First-principles data

In8RhLa2 [P4/mmm] was studied in r2SCAN meta-GGA, where its volume equals 25.2 Å^3/atom. In experiments on it, the volume is 24.77 Å³/atom (293 K, diffraction).
CoMgNaH6 [P3m1] was studied in r2SCAN meta-GGA, where its B_0 equals 20 GPa.
Within r2SCAN+rVV10, NbBr2F2 [Immm] is found to have an enthalpy of formation of -2.19 eV/atom.
Ir2ZrLi [P63/mmc] was studied in r2SCAN meta-GGA, where its net magnetic moment μ equals 0.00 μB per atom.